Simulation summary

Calculations on Ra3Ir2O9 (R-3c) with r²SCAN yield an average volume per atom of 15.5 Å3/atom. With r²SCAN, we obtain for Y4Pt3Ga (Pm) an average volume per atom of 22.5 Å3/atom. With r²SCAN, we obtain for FeCo2Sn3 (Cmmm) an average volume per atom of 17.5 Å3/atom. With r²SCAN+rVV10, we obtain for TiGeO4 (Cmmm) an average volume per atom of 9.8 Å3/atom. Calculations on HfPtSi (Pnma) with r²SCAN yield an average volume per atom of 16.0 Å3/atom. In experiments on it, the volume is 15.91 Å³/atom (diffraction). Calculations on Sc3SbSe2 (P-3m1) with r²SCAN+rVV10 yield an average volume per atom of 21.7 Å3/atom. Calculations on Ca3UN4 (I4/mmm) with HSE06 yield an average volume per atom of 14.6 Å3/atom. With PBEsol, we obtain for HfGe (Pnma) an average volume per atom of 17.8 Å3/atom. Calculations on Ge7CF32 (I-43m) with r²SCAN yield an average volume per atom of 15.8 Å3/atom. With r²SCAN+rVV10, we obtain for ordered CdTe0.2Se0.8 (Imm2) an average volume per atom of 29.5 Å3/atom. With r²SCAN+rVV10, we obtain for Ag2HgGeSe2S2 (C2) an average volume per atom of 24.3 Å3/atom. Calculations on PrAu2Si2 (I4/mmm) with r²SCAN yield an average volume per atom of 19.2 Å3/atom. As measured, it has a volume of 18.87 Å³/atom (diffraction). Calculations on CdAlSbS (R3m) with r²SCAN yield an average volume per atom of 27.3 Å3/atom. Calculations on Li2Cr2O7 (C2/c) with r²SCAN yield an average volume per atom of 12.9 Å3/atom. With r²SCAN+rVV10, we obtain for TiSe5 (Cmcm) an average volume per atom of 24.4 Å3/atom. With r²SCAN, we obtain for MgBeSn2As4 (I-4) an average volume per atom of 24.8 Å3/atom. Calculations on Ag7CuGa8Se8S8 (P1) with r²SCANh yield an average volume per atom of 22.7 Å3/atom. Calculations on SrRh6Ge4 (P-6m2) with r²SCAN yield an average volume per atom of 15.7 Å3/atom. Calculations on rock-salt ScS (Fm-3m) with r²SCAN yield an average volume per atom of 17.7 Å3/atom. In the lab, ScS (Fm-3m) shows a volume of 17.23 Å³/atom (diffraction). Calculations on CaRh3 (C2/m) with r²SCAN yield an average volume per atom of 17.2 Å3/atom. Calculations on BiGeTe3 (R-3) with rev-vdW-DF2 yield an average volume per atom of 33.7 Å3/atom. Calculations on Mg2NiIrO6 (P21/c) with r²SCAN yield an average volume per atom of 9.8 Å3/atom. Calculations on Lu2(HPO3)3 (Pnma) with r²SCAN yield an average volume per atom of 10.8 Å3/atom. Calculations on Na4Al3Si3O12(OH) (R3c) with r²SCAN+rVV10 yield an average volume per atom of 13.7 Å3/atom.